{"compound": "FeAlF5", "space_group": "Immm, no. 71", "system": "+0.75% uniaxial strain along [010]", "method": "PBEsol", "unit cell dimension a [Å]": 3.581, "unit-cell edge length b [Å]": 6.246, "unit-cell edge length c [Å]": 7.484, "volumetric mass density [g cm⁻³]": 3.528, "average nearest-neighbor distance [Å]": 1.830, "min. Fe–1NN distance [Å]": 1.932, "lab value": "FeAlF5 (Immm): a = 3.557, b = 6.203, c = 7.429 Å (diffraction, on the paper's own axes)"}
{"compound": "Cd3Mn2O7", "space_group": "I4/mmm", "method": "PBE+U", "unit cell dimension a [Å]": 3.765, "unit-cell edge length c [Å]": 19.40}